First-principles data

[r2SCAN+rVV10] zirconium ruthenium silicide ZrRuSi (P-62m): majority-minus-minority spin polarisation of the current = 0.0 %, square root of the Fermi-surface average of v_F² = 4.95 10⁵ m/s, minimum directional plasma frequency = 2.14 eV, ρ × λ = 15.3 10⁻¹⁶ Ω m², resistivity–mean free path product along the most favorable axis = 6.7 10⁻¹⁶ Ω m², ρ × λ (worst-case axis) = 42.0 10⁻¹⁶ Ω m²
[DFT-PBE] intermetallic MgIrAl2 (P42/mnm): net magnetization = 0.0 μB per atom
[r2SCAN+rVV10] intermetallic ZrMo3 (Pm-3n): integrated solar absorptance A_sol of an optically flat surface = 32 %, localised surface plasmon Q factor (−ε1/ε2) for 633 nm light = 0.45, reflectance (633 nm) = 70 %, T_vis (daylight, 10 nm thick film) = 15 %, 633 nm reflectivity contrast between light polarizations = 0 points, ⟨ε2^inter⟩ (λ = 800–2500 nm) = 73.6
[DFT-r2SCAN] BaTa2O3(AsO4)2 (R-3m): net magnetization = 0.0 μB per atom
[DFT-HSE06] GeSi2O6 (C2): calculated lowest direct bandgap = 6.68 eV
[DFT-HSE06] Hg2In4SeS7 (R3m): calculated band-gap energy = 1.2 eV
[a calculation of effective masses (r2SCAN on HSE06's structure, without spin-orbit coupling)] sodium gallium oxide NaGaO2 (Pna21): average effective mass of holes with the r²SCAN functional = 5.09 m0, conduction-band density of states effective mass = 0.37 m0, m*e along the lightest axis = 0.36 m0, electron effective mass in the heaviest direction = 0.39 m0, splitting between the lowest and next conduction bands at the conduction band minimum = 3.76 eV, hole DOS mass = 6.44 m0
[DFT-HSE06] zircon-type LuPO4 (I41/amd): net magnetization = 0.0 μB per atom
[r2SCAN+rVV10] Pd2OCl2 (I41/amd), (110) facet: ionization potential (IP) = 6.7 eV
[r2SCAN+rVV10 with independent particles and r2SCAN+rVV10's gap] SnSbBr (P3m1): high-frequency dielectric constant ε∞ in the independent-particle approximation = 9.46, polarization-dependent absorption edge shift = 0.35 eV
[DFT-r2SCAN] hafnium zirconium sulfide HfZr2S (P-6m2): formation energy = -0.9 eV/atom
[r2SCAN+rVV10 with independent particles and HSE06's gap, at long wavelengths] shannonite (Pb2O(CO3)), gap: HSE06, wavelength: 589, thickness: 500: independent-particle refractive index in the long-wavelength limit = 2.09, zero-frequency birefringence at the independent-particle level = 0.135
[DFT-HSE06] lithium strontium tantalum oxide Li2SrTa2O7 (I4/mmm): mean atomic volume = 12 Å³/atom [observed: volume 11.83 Å³/atom (diffraction)]
[DFT-PBEsol] intermetallic Os2AgAu2Al3 (P4/mmm): resistivity of a square wire of width 8 nm at 300 K = 18.0 micro-ohm cm
[r2SCAN with independent particles and HSE06's gap, where absorption reaches 1 per μm] In2(BF4)F (P-1) (remark: by direct transitions alone, 0.15 eV above the indirect gap): absorption onset (α = 1 μm⁻¹) = 2.68 eV
[r2SCAN+rVV10] V2O5 (Pnma): net magnetization = 0.0 μB per atom